First-principles data

Formula, Space group, Case, Functional, Remark, Result, experiment
NiAgCu2, R-3m, -, EAM (force field), -, lowest optical phonon at the zone centre (negative if imaginary) 52.41 cm⁻¹, -
AlB4N3As2, Cm, -, GW (G0W0@PBEsol), -, computed band gap 1.14 eV, -
ordered Ge0.375Si0.625, P3m1, -0.5% biaxial strain in the (0001) plane, GFN1-xTB (tight binding), -, "energy relative to the unstrained cell 0.618 meV/atom; mean in-plane stress, positive in tension -0.868 GPa", -
YbMg2Sb2, P-3m1, +1.5% biaxial strain in the (0001) plane, DFT (r2SCAN), -, volume 28.6 Å³ per atom, unstrained YbMg2Sb2 (P-3m1): volume 28.24 Å³/atom (diffraction)
Co3Ag3Sn2, Pmm2, -, MACE-MPA-0 (machine-learned potential), -, lowest optical phonon at the zone centre (negative if imaginary) 54.06 cm⁻¹, -
ordered Ba0.5Sr0.5TiO3, Amm2, -, DFT (r2SCAN), doubtful: it includes the strain energy of another functional's geometry, energy of formation -3.22 eV per atom, -
ordered Hf0.5Zr0.5O2, P-4m2, "+1.6% biaxial strain in the (001) plane, other dimensions held", HSE06@PBE, -, computed smallest direct gap 6.141 eV, -
BaPbSn2O6, Pmm2, +1% biaxial strain in the (100) plane, DFT-PBE, -, volume 14.7 Å³ per atom, -
Mn3Co4, R-3m, -2% biaxial strain in the (0001) plane, PET-OMat-S (machine-learned potential), -, volume 10.0 Å³ per atom, -
MgZnO2, Pmmn, -1% biaxial strain in the (010) plane, PET-OMat-S (machine-learned potential), -, volume 9.8 Å³ per atom, -
SrAl2HfO6, Imm2, -, DFT-PBE, -, lattice constant a 5.379 Å; lattice constant b 7.522 Å; lattice constant c 5.257 Å; density 6.497 g/cm³; mean distance to the nearest neighbour 1.973 Å, -
ordered Sr0.5Ca0.5TiO3, I-42m, -, DFT-PBE, doubtful, hole mass (harmonic mean over directions) 1.895 m_e, -
hexagonal diamond (carbon), -, -, DFT-PBEsol, -, shear modulus (Hill average) 532.7 GPa; Young's modulus (Hill average) 1147 GPa; elastic constant C11 1217 GPa; elastic constant C12 108.0 GPa; elastic constant C13 18.99 GPa, "C (Fd-3m): shear modulus 535.7 GPa (295 K, Voigt-Reuss-Hill average of measured elastic constants); C (diamond, Fd-3m): Young's modulus 1200 GPa (approximate value)"
TaFe2, Fd-3m, -, DFT (r2SCAN), -, net moment 1.26 μB per atom, -
CeO, Fm-3m, -, DFT-PBEsol, without LO-TO splitting, top optical phonon 377 cm⁻¹, -
vanadium monoxide, Pm-3m, on the lattice of NbO, DFT (r2SCAN), -, mean distance to the nearest neighbour 2.109 Å; mean distance from the V site to its 4 nearest neighbours 2.109 Å, -
SnGeSi2O8, P3, at 4 GPa, DFT-PBEsol, doubtful, hole mass (harmonic mean over directions) 1.599 m_e, -
cesium tin(IV) iodide, Fm-3m, -, PET-MAD-S 1.6 (machine-learned potential), without LO-TO splitting, top optical phonon 158 cm⁻¹, -
MgGa2Se4, I-42m, -, DFT-PBE, -, hole mass (harmonic mean over directions) 0.697 m_e, -
YSc2N3, P-3m1, -, DFT (r2SCAN), doubtful: it includes the strain energy of another functional's geometry, energy of formation -2.07 eV per atom, -
hcp ruthenium, P6_3/mmc, "-3.6% biaxial strain in the (11-20) plane, other dimensions held", WC, without LO-TO splitting, top optical phonon 341 cm⁻¹, -
PdAg2Sn, Fm-3m, -, SevenNet-l3i5 (machine-learned potential), without LO-TO splitting, top optical phonon 134 cm⁻¹, -
Co2HgCd, Fm-3m, -, DFT-PBE, not the ground state, volume 15.6 Å³ per atom, -
MnFe2Ni3, Pmmm, -, DFT-PBE, -, density of states within about 0.2 eV of the Fermi level 1.047 states/eV per atom; spin polarisation near the Fermi level 28.19 %; largest spin moment on one atom 2.446 μB, -
RuFe, R-3m, -, DFT-PBE, not the ground state, volume 12.8 Å³ per atom, -
YZn, Pm-3m, on the lattice of YCu, DFT-PBEsol, without LO-TO splitting, top optical phonon 171 cm⁻¹, -
HfNb2TaC4, R3m, on the lattice of HfNb2VC4, LDA (VWN), -, density of states within about 0.2 eV of the Fermi level 0.296 states/eV per atom, -
Pd6Ge2Si, P-6, +1.5% biaxial strain in the (0001) plane, BLYP, -, density of states within about 0.2 eV of the Fermi level 0.218 states/eV per atom, -
Ta2CN, P-6m2, +1.2% uniaxial strain along [0001], SCAN, -, volume 11.1 Å³ per atom, -
HfMoN2, P-6m2, -, DFT-PBEsol, -, volume 10.6 Å³ per atom, -
LiPtAgGa, F-43m, -, DFT-PBEsol, -, density of states within about 0.2 eV of the Fermi level 0.322 states/eV per atom; mean Fermi velocity 10.04 10⁵ m/s, -
PtAg, Pm-3m, -, PET-OMat-S (machine-learned potential), -, volume 16.6 Å³ per atom, -